Simulation summary

According to Stillinger-Weber (force field), 8H-zinc(II) sulfide (-1.5% biaxial strain in the (10-10) plane) has an atomic volume of 19.5 A^3/atom. Experiment gives unstrained ZnS (8-layer polytype, P63mc) a volume of 19.71 Å³/atom (diffraction). At the MACE-MPA-0 (machine-learned potential) level, ordered Mg0.8Zn0.2O (I4/mmm) (remark: without LO-TO splitting) shows a highest optical phonon frequency at Γ of 558 cm⁻¹. At the GGA-PBE level, B2 WMo (Pm-3m) (-1.5% uniaxial strain along [111]) shows a lowest zone-centre optic mode frequency (negative when imaginary) of 178.9 cm⁻¹. According to PET-OMAD-S (machine-learned potential), AlB5P6 (Cm) (remark: without LO-TO splitting) has a highest optical phonon frequency at Γ of 785 cm⁻¹. According to GGA-PBEsol, Rb2CaSnIBr5 (Pmmm) has a formation enthalpy of -1.62 eV per atom. At the B3LYP level, rock-salt PbSe (Fm-3m) shows a theoretical minimum direct energy gap of 1.474 eV. Experiment gives it a smallest direct gap of 0.29 eV (rocksalt, 300 K, direct). At the PBE+U level, K2Hf4Cr2O13 (C2/m) shows a magnetic moment of 0.19 Bohr magnetons per atom. According to r²SCAN, InGa2AlS4 (P3m1) has a me* of 0.69 m0. At the GGA-PBEsol level, rubidium hexabromoantimonate(IV) (Fm-3m) (-2% biaxial strain in the (001) plane) shows an atomic volume of 32.6 A^3/atom. When unstrained Rb2SbBr6 (I41/amd) is measured, the volume is 34.54 Å³/atom (diffraction). At the MS2 level, a sheet of CoBr2 (+1.5% biaxial strain in its plane) shows a highest spin moment of any atom of 2.514 μB, an energy relative to the unstrained structure of 2.671 meV/atom and an average in-plane stress (tensile positive) of 0.779 N/m. According to GGA-PBE, zircon-type yttrium orthoarsenate (-0.8% uniaxial strain along [100]) (remark: without LO-TO splitting) has a highest optical phonon frequency at Γ of 843 cm⁻¹. As measured, unstrained YAsO4 (I41/amd) has a highest zone-centre phonon of 888 cm⁻¹ (powder, Raman). At the AM05 level, MnFe4Pd11 (Cm) shows a magnetic moment of 1.23 Bohr magnetons per atom. According to GGA-PBE, TiTa2CN2 (P-6m2) has a magnetic moment of 0.14 Bohr magnetons per atom. According to DFT-LDA, PbSiGe2 (R3m) has an incompressibility of 61 GPa. At the WC level, rock-salt lithium bromide (Fm-3m) shows a theoretical bandgap energy of 4.94 eV. As measured, it has a band gap of 7.6 eV (NaCl structure). According to PBE0@PBE, ordered CdSi0.75Ge0.25N2 (P1) has a theoretical bandgap energy of 3.29 eV. At the GGA-PBEsol level, FeCoPt (P3m1) shows a Drude plasma frequency for light polarized along c of 5.090 eV, a direction-averaged ρλ of 6.664 10⁻¹⁶ Ω m², an in-plane ρλ product of 5.551 10⁻¹⁶ Ω m² and a (ρλ)_c of 11.12 10⁻¹⁶ Ω m². At the GGA-PBE level, indium metal (P6/mmm) (remark: without LO-TO splitting) shows a highest optical phonon frequency at Γ of 93 cm⁻¹. According to GGA-PBE, Ta2Ni3P4 (Cmce) has a formation enthalpy of -0.41 eV per atom. According to rigid-ion Morse (force field), SnSi3O8 (P1) (remark: doubtful: it relaxed to a cell whose proportions differ from the given one's by over 8%) has an atomic volume of 20.5 A^3/atom. According to GGA-PBE, ordered CuIn0.5Al0.5O2 (C2/m) has a theoretical bandgap energy of 0.94 eV. At the GGA-PBEsol level, Ta2O5 (Cmmm) (started as P2/m) shows an atomic volume of 13.8 A^3/atom. When Ta2O5 (Pmmm) is measured, the volume is 12.73 Å³/atom (diffraction). At the GGA-PBE level, RuNiGe2 (P4/mmm) (+3% biaxial strain in the (001) plane, other dimensions held) (remark: without LO-TO splitting) shows a highest optical phonon frequency at Γ of 225 cm⁻¹. At the GGA-PBEsol level, Nb3Mo3Al2 (Pmm2) (-0.8% uniaxial strain along [100]) shows an atomic volume of 15.8 A^3/atom.